Calculated properties

rev-vdW-DF2 predicts that MgSn₂GeO₄ (Cm, No. 8) (external pressure of 1 GPa) has a mean electron mass of 1.72 m_e.
DFT (r2SCAN) gives Li₂H (P3̄m1, No. 164) a volume of 11.5 Å³/atom.
PET-OMat-S+D3(BJ) (machine-learned potential) gives YScAlN₃ (P3m1, No. 156) an energy of formation of -1.67 eV/atom.
PBE+D3(BJ) gives In₄Ga₄SSe₇ (P3m1, No. 156) a volume of 26.5 Å³/atom.
DFT (PBE) predicts that TiSiO₄ (P2₁, No. 4) (at the lattice parameters of SiGeO₄) (remark: doubtful) has a mean electron mass of 4.72 m_e.
PBE+D3(BJ) gives As₄P₃Cl₃ (Pc, No. 7) (biaxial ε_∥ = +0.75%, (001) plane) a longest distance from Cl to its first shell of neighbours of 2.338 Å.
SevenNet-l3i5 (machine-learned potential) predicts that SnSiO4 (C2221) has a volume of 17.5 Å³/atom.
DFT (PBE) predicts that HfTiGe₂O₈ (Pm, No. 6) (+0.8% [010] uniaxial strain) (remark: doubtful) has a hole mass (harmonic mean over directions) of 3.479 m_e.
DFT (PBE) gives YGaAl₂O₆ (R32, No. 155) (R3 ordering, 75% unlike pairs) a density of 4.903 g/cm³, a mean distance to the nearest neighbour of 1.948 Å, a lattice constant a of 5.151 Å and a lattice constant c of 27.29 Å.
DFT (LDA) predicts that cubic WO₃ (biaxial ε_∥ = +1.6%, (110) plane) (remark: doubtful) has a volume of 13.6 Å³/atom. When unstrained WO3 (P21/c) is measured, the volume is 13.24 Å³/atom (diffraction).
DFT (r2SCAN) gives siderite (FeCO₃) (ferromagnetic configuration) a density of states within about 0.4 eV of the Fermi level of 0.513 states/eV per atom, a spin polarisation near the Fermi level of -100 % and a largest spin moment on one atom of 3.466 μB. In the lab, FeCO3 (calcite type, R-3c) shows an ordered moment of 5 μB (for Fe, neutron diffraction).
DFT (r2SCAN) predicts that an isolated sheet of BSb (remark: without LO-TO splitting) has a top optical phonon of 720 cm-1.
DFT (PBE) predicts that CaPbTi₂O₆ (Pmm2, No. 25) (at the lattice parameters of SrPbTi₂O₆) has a static permittivity of 23.3. Measurements on Ca0.50Pb0.50TiO3 (alloy) find a static permittivity of 525 (298 K, approximate, ~80 nm thick polycrystalline film).
SevenNet-l3i5 (machine-learned potential) predicts that KLuIrO4 (I4mm) (remark: without LO-TO splitting) has a top optical phonon of 667 cm-1.
PET-OMat-S (machine-learned potential) gives GaIn₅N₆ (P6̄m2, No. 187) a lowest optical phonon at the zone centre (negative if imaginary) of -173.0 cm⁻¹.
DFT (LDA) gives TiSiC₂ (P3m1, No. 156) (biaxial ε_∥ = -1.2%, (0001) plane) a hole mass (harmonic mean over directions) of 0.795 m_e, an energy relative to the unstrained cell of 3.240 meV/atom and a mean in-plane stress, positive in tension of -3.927 GPa.